At the DFT (PBE) level, aluminum tantalate in P2/c shows a density of 7.29 g/cm³ and a cohesive energy of 6.91 eV/atom. When AlTaO4 (alumotantite, Pbcn) is measured, the density is 7.47 g/cm³. At the optB86b-vdW level, SbSeCl in R-3m shows a volume of 28.5 Å³ per atom. At the r2SCAN+D4 level, La2GeI2 in R-3m shows a computed least direct gap of 0.64 eV. At the DFT (r2SCAN) level, LuRhSn in Pnma shows an energy of formation of -0.90 eV per atom. At the DFT (r2SCAN) level, KNa2Cu3Te3 in P-6m2 shows a computed least direct gap of 1.08 eV. At the DFT (PBE) level, AlTiN2 in R-3m shows a density of 4.71 g/cm³, an energy above competing phases of 206 meV/atom, a cohesive energy of 6.16 eV/atom and a states at Fermi level of 0.34 per eV per atom. At the DFT (PBE) level, CsCl-type SmZn shows a density of 7.45 g/cm³, an energy above competing phases of -31 meV/atom and a states at Fermi level of 1.19 per eV per atom. At the hybrid DFT (HSE06) level, LiMg2OsH5 in I4mm shows a computed band gap of 2.14 eV. At the r2SCAN+rVV10 level, Ca3PI3 in Pm-3m shows a net moment of 0.00 μB per atom. At the r2SCAN with spin-orbit coupling level, Cs2SrCaBi2 in Pmc21 shows a Rashba coefficient of the conduction edge in r2SCAN of 0.05 eV Å, a share of the conduction edge's spins on one axis in r2SCAN of 74 %, an overall share of the conduction edge's spins on one axis in r2SCAN of 74 % and a valley splitting of the valence edge in r2SCAN of 0.000 meV. According to r2SCAN+U, FeCrI2F2 in I4122 has a net moment of 0.00 μB per atom. According to DFT (r2SCAN), Ba6N3I2Cl in P-3m1 has a volume of 30.5 Å³ per atom. According to DFT (PBE), UAu2Si2 in I4/mmm has a volume of 18.6 Å³ per atom. According to DFT (PBE), MnZn2 in Fd-3m has a density of 7.11 g/cm³, an energy above competing phases of 112 meV/atom, a cohesive energy of 1.95 eV/atom and a states at Fermi level of 0.39 per eV per atom. At the r2SCAN+rVV10 level, krausite (KFe(SO4)2·H2O) shows a volume of 11.6 Å³ per atom. In experiments on it, the volume is 11.94 Å³/atom (diffraction). According to r2SCAN+rVV10, LiAgBaF6 in I-4 has a net moment of 0.00 μB per atom. According to DFT (r2SCAN), TlSrFe4O7 in R3m has a largest atomic moment of 3.52 μB, a magnetisation of 0.55 T and a lead of parallel spins over the best other order of -149.3 meV per magnetic atom. According to r2SCAN+rVV10, Zr2PTe2 in R-3m has a volume of 25.2 Å³ per atom. At the r2SCAN+rVV10 level, aluminum metaphosphate in P21/c (remark: without LO-TO splitting) shows a top optical phonon of 1369 cm⁻¹. At the r2SCAN+U level, strontium iron tungstate in C2/m shows an energy of formation of -2.67 eV per atom. According to hybrid DFT (HSE06), NaNbS2 in P63/mmc has a computed band gap of 1.10 eV. According to hybrid DFT (HSE06), NiZrS2 in C2/m has a computed band gap of 0.00 eV. According to r2SCAN+rVV10, Sr3CaSiI4 in C2/m has an energy of formation of -1.45 eV per atom. According to hybrid DFT (HSE06), Li2PbGeS4 in I-42m has a computed least direct gap of 3.10 eV, a density of 4.21 g/cm³ and an energy above competing phases of -10 meV/atom. Experiment gives it a density of 4.244 g/cm³ (tetragonal, 173 K, calculated from X-ray cell).